Calculated properties

ZrWO$_{5}$ (space group I4mm, no. 107) / PBE / CBM effective mass: 0.44 m0
In5P4As (space group I-4m2) / PBE+D4 / CBM effective mass: 0.03 m0
Ge$_{3}$SiO$_{8}$ (space group P2/m, no. 10), +2% (100) biaxial strain / PET-MAD-S 1.6+D3(BJ) (machine-learned potential) / volume: 9.0 A^3/atom
Sn$_{2}$Ge$_{2}$SSe$_{2}$Te (space group Pm, no. 6), at a pressure of 4.5 GPa / HSE06@PBE (remark: doubtful: the step to a band edge, which was taken from another method's bands, may not hold here) / calculated minimum direct energy gap: 0.544 eV
YbYH2O4 (space group Pm), on the lattice of LaYH2O4 / PBEsol / avg. NN distance r$_{NN}$: 1.635 Å / mean Yb-site bond distance (CN = 7): 2.366 Å
Mn2Fe3Co3 (space group Pmm2) / PBE (remark: doubtful) / near-Fermi-level density of states (DOS, window half-width ≈ 0.2 eV): 1.189 states/eV per atom / spin polarization ratio near the Fermi energy: 22.15 % / maximum site-projected spin moment: 1.515 Bohr magnetons
CaGe$_{3}$Se$_{2}$S$_{2}$ (space group P4/mmm, no. 123) / PET-MAD-S 1.6 (machine-learned potential) / second-order elastic constant C$_{44}$: 24.11 GPa
CaCu5-type YCu$_{5}$ (space group P6/mmm, no. 191), -1.5% (0001) biaxial strain / r²SCAN (remark: doubtful: the average over energy may be far from the value at the Fermi level itself, and can even change the other way) / near-Fermi-level density of states (DOS, window half-width ≈ 0.2 eV): 0.496 states/eV per atom
α-cristobalite GeO2 (space group P41212) / HSE06@PBE / calculated band gap E$_{g}$: 5.30 eV; vs measured: GeO2 (rutile, P42/mnm): band gap = 4.68 eV (10 K, optical absorption)
Sc$_{2}$GaAl (space group Cmmm, no. 65) / PBE / ΔH$_{f}$: -0.51 eV per atom
CsBa$_{2}$AsCl$_{2}$ (space group P$\bar{6}$m2, no. 187), uniaxial strain ∥ [11$\bar{2}$0]: +0.75% / PBE / volume: 39.8 A^3/atom
B4 magnesium monosulfide / PBE / volume: 23.0 A^3/atom; vs measured: MgS (Fm-3m): volume = 17.61 Å³/atom (diffraction)
NaCrVO$_{5}$ (space group Pmn2$_{1}$, no. 31) / PBE+U / volume: 13.3 A^3/atom
RuCoAl$_{2}$ (space group P4/mmm, no. 123) / PBE (remark: without LO-TO splitting) / highest phonon wavenumber at q = 0 (without LO–TO splitting): 371 cm⁻¹
caesium magnesium fluoride (space group Pm$\bar{3}$m, no. 221), uniaxial strain ∥ [111]: +1.5% / PBEsol / energy difference ΔE with respect to the unstrained lattice: 0.927 meV per atom / uniaxial stress (tension positive): 1.803 GPa
CaCuOS (space group Pmmm, no. 47), at a pressure of 15 GPa / PBE (remark: doubtful) / near-Fermi-level density of states (DOS, window half-width ≈ 0.2 eV): 0.254 states/eV per atom